Computed values

Crystal, Space group, System, experiment, Functional, Result
rocksalt CTa, -, "+1.5% shear, axes [001] and [110]", unstrained CTa (Fm-3m): plasma energy = 7.9 eV (fit to optical phase data), DFT-LDA, "density of states within about 0.2 eV of the Fermi energy 0.309 states/eV per atom; mean carrier speed at the Fermi energy 9.516 10⁵ m/s; directionally averaged bare plasma frequency 8.333 eV; product of resistivity and electron mean free path, averaged over directions 6.880 10⁻¹⁶ Ω m²; E_strain 1.509 meV/atom; shear stress σ_s 3.001 GPa"
CsNaO, P4/nmm, -, -, DFT (PBEsol), CBM effective mass 0.32 mₑ